Computed values

When chromium hexacarbonyl (CrC6O6) [No. 62] is calculated with DFT-r2SCAN, the E_form is -0.76 eV per atom.
We ran PET-OMat (a learned potential that was trained on PBE), at its own relaxed structure and not DFT's on alpha-gallium telluride and found that its atomic volume is 35.0 Å3/atom. When it is measured, the volume is 29.94 Å³/atom (diffraction).
When BGSe (BaGa4Se7) [No. 7] is calculated with SCAN, the E_form is -0.97 eV per atom.
We ran DFT-PBE on tetragonal perovskite barium titanate and found that its calculated bandgap energy is 1.84 eV. When it is measured, the band gap is 3.2 eV (tetragonal, approximate).
We ran HSEsol on titanium dibromide (TiBr2) [No. 164] and found that its E_form is -1.47 eV per atom. Experiment gives it a formation enthalpy of -96.9 kcal/mol (298 K).
When corundum-type vanadium sesquioxide [No. 167] is calculated with HSEsol, the atomic volume is 9.8 Å3/atom. As measured, it has a volume of 9.88 Å³/atom (diffraction).
We ran B3LYP on defect chalcopyrite cadmium indium telluride [No. 82] (on the r2SCAN+rVV10 structure) and found that its calculated direct gap Eg^dir is 1.92 eV. As measured, it has a smallest direct gap of 1.25 eV (293 K, unpolarized, optical absorption).
When double perovskite Cs2TlAgBr6 is calculated with MS2, the unit-cell edge length a is 11.121 Å. Experiment gives Cs2TlAgBr6 (Fm-3m) a = 11.08 Å.
We ran HSE06+D3 on α-magnesium orthosilicate and found that its atomic volume is 10.0 Å3/atom. When Mg2SiO4 (Pnma) is measured, the volume is 10.37 Å³/atom (diffraction).
When antifluorite sodium selenide (on the r2SCAN+rVV10 structure) is calculated with DFT-HSE06, the calculated direct gap Eg^dir is 3.05 eV.
When barium-I is calculated with BLYP, the elastic stiffness constant C33 is 10.6 GPa, the elastic stiffness constant C44 is 9.1 GPa and the elastic stiffness constant C66 is 9.1 GPa. In experiments on Ba (Im-3m), the C44 is 9.5 GPa (300 K, inelastic neutron scattering).
We ran MS2 on zircon dysprosium vanadate and found that its elastic stiffness constant C33 is 317 GPa, its elastic stiffness constant C44 is 46.2 GPa and its elastic stiffness constant C66 is 18.5 GPa. Measurements on DyVO4 (I41/amd) find a C66 of 15 GPa.
When cubic boron nitride is calculated with DFT-PBEsol, the static k value is 6.9. In the lab, BN (F-43m) shows a static permittivity of 7.1 (300 K, infrared reflectivity).
When Lu5In3 [No. 193] is calculated with optB88-vdW, the unit-cell edge length a is 8.821 Å and the c-axis length is 6.336 Å.
When RuGa2 [No. 70] is calculated with optB88-vdW, the E_form is -0.33 eV per atom. Measurements on it find a formation enthalpy of -123 kJ/mol (give or take 0.017, by direct synthesis calorimetry).
When rutile tin dioxide [No. 136] is calculated with PBE+D3 (remark: the highest polar mode's), the frequency of the q = 0 transverse optical mode is 569 cm^-1.
When antiperovskite MgNi3C is calculated with rVV10, the Ni spin moment is 0.00 μB.
We ran r2SCAN+D3 on delafossite PdCrO2 and found that its elastic stiffness constant C33 is 561 GPa, its elastic stiffness constant C44 is 47.2 GPa and its elastic stiffness constant C66 is 75.6 GPa.
When δ-molybdenum mononitride [No. 186] is calculated with PBE0, the E_form is -0.39 eV per atom. Experimentally, MoN (phase not stated) has a formation enthalpy of -70 kJ/mol.
When Ti2CS [No. 194] is calculated with PBE+D3, the rigidity modulus μ of the isotropic aggregate is 147 GPa, the Young's modulus (isotropic average) is 352 GPa, the orientation-averaged Poisson's ratio is 0.200, the elastic stiffness constant C11 is 356 GPa, the elastic stiffness constant C12 is 104 GPa and the elastic stiffness constant C13 is 115 GPa. As measured, it has a shear modulus of 125 GPa (hexagonal 211 MAX phase, ceramic, 300 K, ultrasonic echo-pulse), a Young's modulus of 290 GPa (211 MAX phase) and a Poisson's ratio of 0.16 (211 MAX phase).
When L12 ScAl3 [Pm-3m] is calculated with revPBE+D3, the rigidity modulus μ of the isotropic aggregate is 86.0 GPa, the Young's modulus (isotropic average) is 200 GPa, the orientation-averaged Poisson's ratio is 0.160, the elastic stiffness constant C11 is 206 GPa, the elastic stiffness constant C12 is 43.9 GPa and the elastic stiffness constant C13 is 43.9 GPa. In experiments on it, the shear modulus is 68 GPa, the Young's modulus is 166 GPa (L1_2, 298 K) and the Poisson's ratio is 0.201.
When 1T-vanadium diselenide is calculated with BEEF-vdW, the atomic volume is 22.2 Å3/atom.
We ran RPBE on rubidium hexafluorozirconate (Rb2ZrF6) [No. 164] and found that its E_form is -3.33 eV per atom.
We ran DFT-HSE06 on TiOBr [Pmmn] and found that its unit-cell edge length a is 3.514 Å, its cell length b is 3.775 Å and its c-axis length is 9.498 Å. Measurements on it find a = 3.485 Å (short in-plane axis, on the paper's own axes).